Computed values

- triclinic CsGeTaS$_{5}$ (space group P$\bar{1}$, no. 2): r2SCAN+rVV10 K$_{0}$ 23 GPa
- tetragonal Tl$_{2}$PbBi (space group P4mm, no. 99): r2SCAN calculated density 10.75 g/cm^3, energy above the lowest-energy combination of other phases 34 meV per atom, crystal binding energy relative to isolated atoms 2.32 eV atom⁻¹, D(E$_{F}$) 0.36 per eV per atom
- Cu2In2SeS3 (space group C2): r2SCAN+rVV10 calculated VBM–CBM gap 0.3 eV [measured: CuInS1.5Se0.5 (alloy, I-42d): band gap = 1.3 eV (film, spray pyrolysis)]
- tetragonal Zn$_{2}$SnSiP$_{4}$ (space group I$\bar{4}$, no. 82): r2SCAN+rVV10 formation energy from the elements -0.3 eV atom⁻¹
- hexagonal TaBeB (space group P$\bar{6}$m2, no. 187), (11$\bar{2}$2) surface: r2SCAN vacuum work function 4.5 eV
- monoclinic K$_{2}$TlGdI$_{6}$ (space group P2$_{1}$/c, no. 14): PBEsol ΔSCF, scaled to measurement est. first 4f-to-5d transition energy of Ce(III) in absorption 3.36 eV
- rhombohedral Ho$_{3}$RhO$_{6}$ (space group R$\bar{3}$, no. 148), (21$\bar{3}$4) surface: r2SCAN (remark: 4f levels left out) VBM depth below vacuum 3.7 eV
- cubic diindium trioxide: a search for hops corrected in HSE06 (with a learned potential, which alone relaxed some or all structures) E$_{m}$(V_O) for 3D percolation (HSE06) 0.81 eV